First-principles data

formula & symmetry & case & theory & remark & result & measured \\
\hline
ordered Si$_{0.5}$Ge$_{0.5}$ & #160 & - & Tersoff (force field) & without LO-TO splitting & highest phonon wavenumber at q = 0 (without LO–TO splitting) 494 cm^-1 & Si0.5Ge0.5 (diamond-type random alloy, Fd-3m): highest zone-centre phonon = 490 cm⁻¹ (film, 300 K, Raman scattering) \\
Pd$_{4}$Ge$_{2}$Si$_{3}$ & #38 & - & r²SCAN & - & lattice parameter along the a axis 3.135 Å; b-axis length 10.44 Å; cell parameter along the c axis 8.693 Å; mass density 7.652 g/cc; mean nearest-neighbor separation 2.468 Å & - \\
vacancy-ordered double perovskite Rb2SnBr6 & Fm-3m & at 2 GPa & GGA-PBEsol & doubtful & average ε$_{∞}$ 4.125; static refractive index n(0) averaged over directions 2.031 & - \\
SnMoSe$_{4}$ & - & nanosheet & rSCAN & - & DOS within ~0.2 eV of E$_{F}$ 0.541 states/eV per atom & - \\
FeBiLaScO$_{6}$ & #146 & +2.4% biaxial strain parallel to (0001) & GGA-PBEsol & - & lattice parameter along the a axis 5.792 Å; cell parameter along the c axis 13.50 Å; mass density 6.918 g/cc; mean nearest-neighbor separation 2.096 Å; shortest O–neighbor distance in the first coordination shell 1.961 Å; longest O bond length in the first coordination shell 2.404 Å & - \\
HgGeTe$_{2}$ & - & nanosheet & GGA-PBEsol & - & mean nearest-neighbor separation 2.700 Å; geometric thickness (center to center of the outermost atoms) 4.979 Å; lattice parameter along the a axis 4.334 Å; mean bond length between the Te site and its 3 nearest neighbours 2.765 Å & - \\
ordered ZnS$_{0.5}$Se$_{0.5}$ & #186 & +2% biaxial strain parallel to (0001) & HSE06@PBE & - & theoretical electronic band gap 2.32 eV & - \\
IrRuNa$_{4}$O$_{6}$ & #5 & - & GGA-PBE & - & volume per atom 11.6 Å³/atom & - \\